Calculated properties

MnPO4·6H2O (P1); r²SCAN+U+rVV10; calculated direct gap E_g^dir: 1.27 eV
HfN2Th (Pnma); r2SCAN; net spin moment: 0.00 μ_B/atom
RbK2AgO2 (Pnnm); HSE06; net spin moment: 0.00 μ_B/atom
NaHg (Fd-3m); r2SCAN; cell volume per atom: 23.7 A^3/atom; vs expt.: NaHg (Cmcm): volume 25.26 Å³/atom (diffraction)
Ga2Si2Te5 (F-43m); PBE; density: 2.79 g cm⁻³; formation energy with respect to competing phases: 46 meV/atom; energy of cohesion: 3.09 eV atom⁻¹
sphene (calcium titanosilicate) (C2/c); r2SCAN; cell volume per atom: 11.5 A^3/atom; vs expt.: volume 11.43 Å³/atom (diffraction)
Fe2Ga4Lu (I4/mmm); a learned potential, on a structure that the potential relaxed and DFT didn't; volume after relaxation with a machine-learning interatomic potential instead of DFT: 15.20 A^3/atom; ΔE_f with both energy and relaxation from an ML potential instead of DFT: -0.302 eV atom⁻¹; MLIP energy above competing phases (MLIP-relaxed structure, no DFT relaxation): 105 meV/atom
LaS4Tl (P4/nbm); r2SCAN; net spin moment: 0.00 μ_B/atom